Simulation summary

[PBEsol] MgGeO₃ (space group C2/m) (remark: without LO-TO splitting): top optical phonon = 829 cm⁻¹ [experiment: MgGeO3 (R-3): highest zone-centre phonon 722 cm⁻¹ (powder, Raman and infrared spectroscopy)]
[PBEsol] Sm₂ZnIn (space group P4/mmm) (remark: without LO-TO splitting): top optical phonon = 126 cm⁻¹
[Stillinger-Weber (force field)] CdHgZn₃S₅ (space group Imm2) (remark: without LO-TO splitting): top optical phonon = 456 cm⁻¹
[HSE06] Zr₂WV₃ (space group R-3m) (remark: without LO-TO splitting): top optical phonon = 268 cm⁻¹
[r2SCAN] VP (space group I4₁md), at the lattice parameters of WP (remark: without LO-TO splitting): top optical phonon = 363 cm⁻¹
[HSE06] Y₃Au₂Ga (space group P4/mmm), ε = +1.5% along [100], all other strain components zero (remark: without LO-TO splitting): top optical phonon = 169 cm⁻¹
[PBEsol] ZrTi2N3 (space group P4/mmm) (remark: without LO-TO splitting): top optical phonon = 611 cm⁻¹
[HSEsol] HfNb₄ (space group C2/m) (remark: without LO-TO splitting): top optical phonon = 185 cm⁻¹
[PBEsol] Mo₂BSi (space group P6₃/mmc) (remark: without LO-TO splitting): top optical phonon = 631 cm⁻¹
[PET-OMAD-S (machine-learned potential)] Hg₃SnSeTe₃ (space group P4/mmm), at the lattice parameters of Pb₃SnSeTe₃ (remark: without LO-TO splitting): top optical phonon = 99 cm⁻¹
[r2SCAN+D3(BJ)] LiSeS₇ (space group Cm) (remark: without LO-TO splitting): top optical phonon = 702 cm⁻¹
[PET-OMat-S (machine-learned potential)] TiAgAl₂ (space group Fm-3m) (remark: without LO-TO splitting): top optical phonon = 284 cm⁻¹
[HSE06] Cs₃SO₄Cl (space group P-43m) (remark: without LO-TO splitting): top optical phonon = 1084 cm⁻¹
[PET-OMAD-S (machine-learned potential)] GaAl₄As₃Sb₂ (space group R3m) (remark: without LO-TO splitting): top optical phonon = 354 cm⁻¹
[r2SCAN] CdCN2 (space group R-3m), +0.5% biaxial strain in the (0001) plane (remark: without LO-TO splitting): top optical phonon = 2037 cm⁻¹
[PET-OMat-S (machine-learned potential)] Ti₂Bi (space group I4/mmm), ε_biax = +1% in the (100) plane (remark: without LO-TO splitting): top optical phonon = 250 cm⁻¹